Crystal, Symmetry, experiment, Functional, Average volume per atom [Å^3/atom]
cubic perovskite SrCrO3, Pm-3m, -, r²SCAN+U, 11.1
BeCs3F5, No. 140, -, r²SCAN, 20.5
Pb2OS, No. 129, -, r²SCAN+rVV10, 24.2
Sr2NiMnO6, Fm-3m, -, r²SCAN+U, 11.3
TlPd5As, No. 123, -, r²SCAN+rVV10, 16.3
MgPtAl, Pnma, -, r²SCAN, 16.7
MoCa6H12, No. 148, -, r²SCAN+rVV10, 12.5
Zn3CuTe4, No. 31, -, PBE, 28.4
thallium antimony ditelluride, No. 166, volume 32.93 Å³/atom (diffraction), r²SCAN+rVV10, 33.3
Al2Ca3As4, No. 15, -, r²SCAN, 24.2
ThOsIrAsP, P4/nmm, -, LDA, 17.0
ScBaF5, No. 15, -, r²SCAN, 13.6